Simulation summary

Calculations on ZnAg₂O₂ [P2₁/c, #14] (-2% biaxial strain parallel to (100)) with PET-OMat-S (machine-learned potential) yield an energy relative to the unstrained cell of 3.977 meV/atom and a mean in-plane stress, positive in tension of -1.331 GPa. With MACE-MPA-0 (machine-learned potential), we obtain for GaAlIn₂O₆ [R3, #146] (external pressure of 6 GPa) a volume of 11 Å³ per atom. With DFT-LDA, we obtain for MoSiC2 [P63mc] (remark: doubtful: it includes the strain energy of another functional's geometry) a formation energy of 0.3 eV per atom. Calculations on LiAgO [P6₃/mmc, #194] (lattice parameters set to NaLiO values) with DFT (PBE) (remark: doubtful) yield a density of states within about 0.2 eV of the Fermi level of 0.125 states/eV per atom. Calculations on Pd2Au3Cu2Si3 [P2/m] (+0.8% uniaxial strain along [010]) with DFT (PBEsol) yield a longest distance from Cu to its first shell of neighbours of 2.860 Å and a mean transverse strain of -0.367 %. With DFT (r2SCAN), we obtain for CrB-type strontium monosilicide a volume of 28 Å³ per atom. Experiment gives it a volume of 27.64 Å³/atom (diffraction). With DFT-LDA, we obtain for anti-Ruddlesden–Popper Ca₄As₂O a shear modulus (Hill average) of 47.56 GPa, a Young's modulus (Hill average) of 114.8 GPa, an elastic constant C11 of 147.7 GPa, an elastic constant C12 of 22.58 GPa and an elastic constant C13 of 30.48 GPa. With DFT (PBEsol), we obtain for WTi₄C₂N₃ [R3m, #160] a formation energy of -1.3 eV per atom. Calculations on Ag₆HgCl₈ [Fm3̄m, #225] with GFN1-xTB (tight binding) yield a bulk modulus of 52 GPa. With DFT (PBEsol), we obtain for an isolated sheet of cuprous iodide (remark: without LO-TO splitting) a highest zone-center phonon frequency of 179 cm⁻¹. Calculations on MnCuCd2 [P4/mmm] (+1.2% biaxial strain in the (001) plane) with DFT (PBE) yield a lattice constant a of 3.133 Å, a lattice constant c of 7.048 Å, a density of 8.242 g/cm³, a mean distance to the nearest neighbour of 2.802 Å, a shortest distance from Mn to its first shell of neighbours of 2.889 Å and a longest distance from Mn to its first shell of neighbours of 3.133 Å. With PET-MAD-S 1.6 (machine-learned potential), we obtain for Zn₅S₃Te₂ [R3m, #160] a bulk modulus of 60 GPa. With DFT (r2SCAN), we obtain for AlCoSr₃O₆ [R3̄c, #167] a largest spin moment on one atom of 0.000 μB. Calculations on Ti₂HfN₂O [I4mm, #107] with DFT (PBEsol) yield a lowest optical phonon at the zone centre (negative if imaginary) of 134.1 cm⁻¹. Calculations on AlGaAs₂ [P3m1, #156] (-1.6% biaxial strain parallel to (0001)) with PET-OMat-S (machine-learned potential) (remark: without LO-TO splitting) yield a highest zone-center phonon frequency of 358 cm⁻¹. With DFT-LDA, we obtain for aluminium antimonide [F4̄3m, #216] a density of 4.288 g/cm³, a mean distance to the nearest neighbour of 2.655 Å, a lattice constant a of 6.131 Å and a mean distance from the Sb site to its 4 nearest neighbours of 2.655 Å. Experiment gives it a density of 4.26 g/cm³ (cubic, 298 K) and a = 6.13 Å (single crystal, 300 K). With HSE06@PBE, we obtain for GaAgK₂Cl₆ [Fm3̄m, #225] (-0.5% biaxial strain parallel to (111)) a calculated band gap of 2.0 eV. Calculations on TiV2Si6 [C222] with PET-OMAD-S (machine-learned potential) yield a lowest optical phonon at the zone centre (negative if imaginary) of 138.5 cm⁻¹. Calculations on MnCl2 [R-3m] (on the lattice of NiCl2) with DFT-LDA yield a lowest optical phonon at the zone centre (negative if imaginary) of 165.8 cm⁻¹. Calculations on Sn₂CdGeO₄ [Cm, #8] (external pressure of 4.5 GPa) with optB88-vdW yield a mean electron effective mass of 0.89 electron masses. Calculations on AlGa₃V₅ [P6₃/mcm, #193] with DFT (PBE) yield a lattice constant a of 7.566 Å and a lattice constant c of 5.146 Å. Calculations on In2GaPAs2 [P-4m2] with PBE+D3(BJ) (remark: doubtful: the gap is so narrow that the bands may be crossed or inverted) yield a calculated band gap of 0.1 eV. With MACE-MPA-0 (machine-learned potential), we obtain for AlCuRe₂ [Pmmm, #47] (remark: without LO-TO splitting) a highest zone-center phonon frequency of 303 cm⁻¹. With PBE+D3(BJ), we obtain for NbBiC₂ [P3m1, #156] a volume of 17 Å³ per atom.